DFT results

Crystal  Symmetry  Theory  Result  expt.
OsCoSbO₆  No. 102  DFT (r2SCAN)  largest atomic moment 2.58 μB; magnetisation 0.11 T  -
LiMnOF2  Cc  DFT (r2SCAN)  largest atomic moment 3.19 μB; magnetisation 0.00 T; lead of parallel spins over the best other order -2.4 meV per magnetic atom  -
BaFe2O4  P6322  r2SCAN+U  largest atomic moment 3.63 μB; magnetisation 0.00 T; lead of parallel spins over the best other order -353 meV per magnetic atom  BaFe2O4 (gamma, stuffed tridymite, orthorhombic Cmc2_1, Cmc21): ordered moment = 3.74 μB (for Fe, 300 K, neutron powder diffraction)
Gd₃LaO₄Br₄  No. 38  r2SCAN+D3  largest atomic moment 6.85 μB; magnetisation 0.00 T; lead of parallel spins over the best other order -4 meV per magnetic atom  -